We ran GFN1-xTB (tight binding) on SnSiGe2 in R3m, no. 160 (+0.8% (0001) biaxial strain) and found that its strain-induced change in total energy is 1.135 meV/atom and its avg. in-plane stress (+ = tension) is 0.909 GPa.
When HgZnS2 in R3m, no. 160 (+2% (0001) biaxial strain) is calculated with Stillinger-Weber (force field), the strain-induced change in total energy is 7.417 meV/atom and the avg. in-plane stress (+ = tension) is 2.608 GPa.
When BAlN2 in P-4m2, no. 115 is calculated with RPBE, the ΔEf is -0.81 eV atom⁻¹.
We ran PBE+D3(BJ) on In2Ga2SSe3 in P3m1 (-2% biaxial strain in the (0001) plane) and found that its V/N is 25.4 Å³ per atom.
When NiAs-type CrTe is calculated with HSE06, the highest spin moment of any atom is 3.934 μ_B. Experimentally, CrTe (P63/mmc) has an ordered moment of 2.45 μB (NiAs type, for Cr).
We ran MACE-MPA-0 (machine-learned potential) on Be3CoO4 in Amm2 (remark: not the ground state) and found that its modulus of rigidity (Hill average) is 62.49 GPa, its Young's modulus (Voigt–Reuss–Hill average) is 165.7 GPa, its Poisson's ratio νH in the Hill approximation is 0.326, its aggregate compressional wave velocity VP is 8.114 km s⁻¹, its polycrystalline shear wave velocity is 4.128 km s⁻¹ and its Debye characteristic temperature from elastic data is 675.1 K.
We ran r2SCAN on ZrTaVSi6 in P2, no. 3 (uniaxial strain ε = -0.75% along [010]) and found that its V/N is 14.4 Å³ per atom.
We ran MACE-MPA-0 (machine-learned potential) on Ag3Cu3Sn2 in Pm, no. 6 and found that its K0 is 81 GPa.
When cubic perovskite CsPbBr3 ([110], [001] shear strain component = +1.5%) is calculated with HSE06@PBE, the calculated direct band gap is 1.964 eV.
When Zr2V3N5 in R-3m is calculated with PBE, the total magnetic moment per atom is 0.02 μB/atom.
When a 2D form of GaSe (ΔL/L0 = +3% along the in-plane direction orthogonal to a shortest lattice vector, other dimensions clamped) is calculated with r2SCAN+D3(BJ)-ATM (remark: without LO-TO splitting), the highest-frequency Γ mode without LO–TO splitting is 305 cm-1.
We ran PBEsol on LaCoO3 in Imma (-3% biaxial strain in the (010) plane) and found that its V/N is 10.7 Å³ per atom. In the lab, unstrained LaCoO3 (Pm-3m) shows a volume of 11.15 Å³/atom (diffraction).